Calculated properties

trigonal titanium dioxide (TiO2) in P3221, +1.6% uniaxial strain along [1-100], other dimensions held by r2SCAN -> electron band mass 1.20 m₀ [expt.: unstrained TiO2 (anatase, I41/amd): electron mass 1 m_e (approximate)]
monoclinic scandium copper indium oxide ScCu3In2O6 in C2/m, -0.75% uniaxial strain along [100] by PBE -> lattice parameter along the a axis 11.69 Å, b-axis lattice constant 3.328 Å, unit-cell edge length c 9.679 Å, calculated density 5.588 g/cm^3, average nearest-neighbor distance ⟨dNN⟩ 1.928 Å, shortest Cu–X distance (X in the first shell) 1.839 Å
monoclinic Hf6CN3 in Pm, +0.75% biaxial strain in the (100) plane by PET-OMAD-S (machine-learned potential) -> volume per atom 14.0 Å³/atom
monoclinic indium scandium oxide InScO3 in C2/m by SevenNet-0 (machine-learned potential) -> bulk modulus B 133 GPa
ZrPCl in P3m1, -0.8% biaxial strain in the (0001) plane by PBE+D3(BJ) (remark: without LO-TO splitting) -> highest phonon wavenumber at q = 0 (without LO–TO splitting) 362 cm^-1
orthorhombic Na4Mn4PAs3 in Pmm2, spins ferromagnetic by PBEsol -> volume per atom 17.2 Å³/atom
triclinic ordered Ge0.5Si0.5O2 in P1, P1 order with 50% unlike pairs by vdW-DF-C09 (remark: doubtful: it includes the strain energy of another functional's geometry) -> E_rel (reference: C2 ordering, 75% unlike pairs) -21.34 meV atom⁻¹
orthorhombic MgSiO2I2 in Pmm2 by PBE+D3(BJ) -> calculated density 4.924 g/cm^3, average nearest-neighbor distance ⟨dNN⟩ 2.179 Å, lattice parameter along the a axis 3.459 Å, b-axis lattice constant 3.616 Å, unit-cell edge length c 9.118 Å, Si-site bond length averaged over the 4 nearest neighbours 1.906 Å
tetragonal In2PN in P-4m2 by PBEsol -> formation enthalpy -0.03 eV per atom
cubic gallium nitride by PBEsol -> theoretical energy gap 1.73 eV [expt.: band gap 3.23 eV (cubic, 300 K)]
rhombohedral indium gallium tungsten oxide In3Ga3WO12 in R3 by PBE -> hole effective mass mh* harmonically averaged over directions 4.264 m₀
cubic ordered Sn0.5Si0.5O2 in F-43m by HSE06 -> theoretical energy gap 4.87 eV
zinc-blende ZnS in F-43m, -1.5% biaxial strain in the (110) plane by PBEsol -> strain energy per atom 4.317 meV atom⁻¹, average in-plane normal stress (+ tensile, − compressive) -2.239 GPa
Ca2AlTaO6 in I4/m, at 12 GPa by LDA -> lattice parameter along the a axis 5.193 Å, unit-cell edge length c 7.571 Å, calculated density 6.247 g/cm^3, average nearest-neighbor distance ⟨dNN⟩ 1.952 Å, shortest O–X distance (X in the first shell) 1.842 Å, maximum first-shell O–neighbour separation r_max 1.943 Å
trigonal indium gallium aluminum antimonide InGaAlSb3 in P3m1 by PBE+D3 -> volume per atom 31.3 Å³/atom
tetragonal Mn-Fe-Co-Ni compound MnFe2CoNi8 in P4/mmm by MEAM (force field) -> bulk modulus B 183 GPa
orthorhombic cobalt manganese phosphide CoMnP in Pnma by SevenNet-l3i5 (machine-learned potential) -> volume per atom 11.3 Å³/atom [expt.: volume 11.64 Å³/atom (diffraction)]
orthorhombic ordered Zr0.25Hf0.75O2 in Cmmm by r²SCAN+rVV10 -> elastic-constant Debye temperature TD 509.5 K
rhombohedral ordered Sn0.25Ge0.75 in R3m, -1.5% uniaxial strain along [11-20] by PBEsol -> volume per atom 25.6 Å³/atom
chlorargyrite (silver chloride), on the lattice of NaCl by r2SCAN -> average nearest-neighbor distance ⟨dNN⟩ 2.793 Å, Ag-site bond length averaged over the 6 nearest neighbours 2.793 Å
rhombohedral As2Te2S in R3m by MACE-MPA-0+D3(BJ) (machine-learned potential) -> elastic stiffness constant C11 -246.1 GPa, elastic stiffness constant C12 376.2 GPa, elastic stiffness constant C13 42.70 GPa, elastic stiffness constant C33 59.99 GPa, elastic stiffness constant C44 -133.0 GPa
fcc magnesium by AM05 -> Poisson's ratio (Voigt–Reuss–Hill average) 0.303, longitudinal sound velocity vl (polycrystalline) 5.836 km/s, polycrystalline transverse sound velocity 3.104 km/s, elastic-constant Debye temperature TD 365.1 K [expt.: Mg (P63/mmc): longitudinal speed of sound 5.77 km/s (polycrystal, 295 K), transverse speed of sound 3050 m/s (mean value), Debye temperature 396 K (calorimetric, low-temperature specific heat); Mg (hcp, P63/mmc): Poisson's ratio 0.29 (polycrystal)]
monoclinic indium gallium aluminum nitride In2Ga3Al3N8 in Pm, -1% biaxial strain in the (100) plane by PBEsol -> volume per atom 11.8 Å³/atom
tetragonal zinc oxide (ZnO) in P42/mnm by r2SCAN -> theoretical min. direct gap 1.240 eV [expt.: ZnO (wurtzite, P63mc): band gap 3.2 eV]
monoclinic calcium manganese oxide CaMn2O4 in C2/c by revPBE -> theoretical min. direct gap 1.617 eV
half-Heusler YPdBi in F-43m by CHGNet 0.3.0+D3(BJ) (machine-learned potential) (remark: without LO-TO splitting) -> highest phonon wavenumber at q = 0 (without LO–TO splitting) 124 cm^-1
RuCo2NiSi8 in P2/m by PBE -> D(E) averaged from about 0.4 eV below to about 0.4 eV above EF 0.340 states/eV per atom
hexagonal hafnium tungsten nitride HfWN2 in P-6, -1.5% biaxial strain in the (0001) plane by PET-OMat-S (machine-learned potential) -> strain energy per atom 9.977 meV atom⁻¹, average in-plane normal stress (+ tensile, − compressive) -9.301 GPa
Li3SrGaTe4 in P-43m by PBEsol -> theoretical energy gap 0.64 eV
WMoP2As2 in Cm, +1% uniaxial strain along [001] by TPSS -> D(E) averaged from about 0.2 eV below to about 0.2 eV above EF 0.182 states/eV per atom
cubic PbTiO3 in Pm-3m by PBE -> volume per atom 12.4 Å³/atom [expt.: PbTiO3 (P4mm): volume 12.63 Å³/atom (diffraction)]
Ir2PdNiSi4 in Pm by PBE -> calculated density 9.639 g/cm^3, average nearest-neighbor distance ⟨dNN⟩ 2.392 Å, lattice parameter along the a axis 5.372 Å, b-axis lattice constant 3.498 Å, unit-cell edge length c 6.069 Å, β angle of the conventional unit cell 90.43 deg